Computed values

[r2SCAN] CsRbTe2 [Pmc21], +1% biaxial strain in the (001) plane: atomic volume = 44.0 Å3/atom
[vdW-DF] CsKZn2P2 [P-3m1]: atomic volume = 28.0 Å3/atom
[PBEsol] PbSiO3 [Pm-3m]: atomic volume = 10.2 Å3/atom [observed: PbSiO3 (P2/c): volume 14.79 Å³/atom (diffraction)]
[r2SCAN+D3(BJ)-ATM] stannite copper zinc tin sulphide, +0.75% uniaxial deformation along [100]: atomic volume = 19.6 Å3/atom [observed: unstrained Cu2ZnSnS4 (I-4): volume 20.02 Å³/atom (293 K, diffraction)]
[PBEsol] Ba₂CdF₆ [P-3m1]: atomic volume = 15.6 Å3/atom
[SOGGA11] BaN₂Si [I-42d], (110) plane strained biaxially by +1.6%: atomic volume = 14.4 Å3/atom [observed: unstrained BaN2Si (Cmce): volume 15.09 Å³/atom (150 K, diffraction)]
[r2SCAN] ordered CaCd₀.₅Zn₀.₅Te₂ [I-4]: atomic volume = 37.5 Å3/atom
[r2SCAN0] ordered GaP₀.₆As₀.₂Sb₀.₂ [R3m]: atomic volume = 22.1 Å3/atom
[PBEsol] PtTaTiW [P4mm]: atomic volume = 15.9 Å3/atom
[r2SCAN+rVV10] indium(II) selenide [Pnnm]: atomic volume = 26.3 Å3/atom
[rVV10] Cl₄S₃Sc₄Se [Fmm2]: atomic volume = 23.6 Å3/atom
[r2SCAN] ordered SrHg₂Al₀.₅In₀.₅Si [C2]: atomic volume = 24.0 Å3/atom
[MACE-MPA-0 (machine-learned potential)] carborundum [I2₁2₁2₁] (remark: doubtful: it relaxed to a cell whose proportions differ from the given one's by over 8%): atomic volume = 11.1 Å3/atom [observed: SiC (51-layer polytype, R3m): volume 10.34 Å³/atom (diffraction)]
[PBEsol] In₂Te [C2/m], (001) plane strained biaxially by -4.5%: atomic volume = 28.8 Å3/atom
[HSE06] 2-MnP4 [P-1], +2% biaxial strain in the (010) plane: atomic volume = 14.8 Å3/atom [observed: unstrained MnP4 (P-1): volume 14.61 Å³/atom (diffraction)]
[HSE06] Ge2STe [Cm], -0.5% biaxial strain in the (001) plane: atomic volume = 24.4 Å3/atom
[PBEsol] Co₂CuSn [P4/mmm]: atomic volume = 12.6 Å3/atom
[LDA] RbScTe2 [R-3m], -1% uniaxial strain along [1-100]: atomic volume = 31.3 Å3/atom
[PET-MAD-S 1.6 (machine-learned potential)] Cl₄Cs₂F₂Se [I4/mmm], +0.75% uniaxial deformation along [110]: atomic volume = 28.8 Å3/atom
[OFR2] CdMg₂O₃ [Immm]: atomic volume = 10.7 Å3/atom
[r2SCAN+rVV10] dimagnesium titanate [P-3m1]: atomic volume = 11.2 Å3/atom
[OFR2] Rh₃Sc [P6₃/mmc]: atomic volume = 14.7 Å3/atom [observed: Rh3Sc (Pm-3m): volume 14.81 Å³/atom (diffraction)]
[r2SCAN] MnPt₅ [Cmmm], (010) plane strained biaxially by +1%: atomic volume = 15.2 Å3/atom
[PBEsol] ordered Zn₀.₂₅Cd₀.₇₅S₀.₂₅Se₀.₅Te₀.₂₅ [Cm], +2% uniaxial deformation along [010]: atomic volume = 27.2 Å3/atom